SnHgS2 [R-3m, rhombohedral] / LDA / average DOS within approximately ±0.2 eV of the Fermi level: 0.267 states/eV per atom / average vF: 5.699 10⁵ m/s / G_VRH: 13.72 GPa / Young's modulus E in the Hill approximation: 38.87 GPa / second-order elastic constant C11: 102.3 GPa / second-order elastic constant C12: 68.04 GPa
rhenium trioxide [P6322, hexagonal], -3% biaxial strain in the (0001) plane / PBEsol / unit-cell edge length a: 4.702 Å / unit-cell parameter c: 4.545 Å / density: 8.939 g/cm3 / mean distance to the closest neighbouring atom: 1.877 Å / minimum distance from Re to its nearest neighbors: 1.877 Å / distance from Re to its farthest first-shell neighbor: 1.877 Å [expt.: unstrained ReO3 (D0_9, Pm-3m): density = 7.38 g/cm³; unstrained ReO3 (P6322): a = 4.85, c = 4.48 Å (powder X-ray diffraction)]
nickel iodide, atomically thin sheet / TPSS / ionisation energy: 5.39 eV
CdTeMoO6, atomically thin sheet / HSE06@PBE / ionisation energy: 8.88 eV
Pb2SbNbO6 [Pmm2, orthorhombic] / MACE-MPA-0 (machine-learned potential) / average volume per atom: 16.7 Å³/atom
RuIrCo [P3m1] / SevenNet-l3i5 (machine-learned potential) / heat of formation: 0.05 eV per atom
VAuZn2 [P4/mmm, tetragonal] / PBEsol / density: 10.94 g/cm3 / mean distance to the closest neighbouring atom: 2.690 Å / unit-cell edge length a: 2.733 Å / unit-cell parameter c: 7.695 Å / average V-site bond length (12 nearest neighbors): 2.695 Å
cervantite (antimony tetroxide) / SCAN (remark: doubtful: it includes the strain energy of another functional's geometry) / heat of formation: -1.54 eV per atom [expt.: formation enthalpy = -907.5 kJ/mol for Sb2O4 (cervantite, 298.15 K)]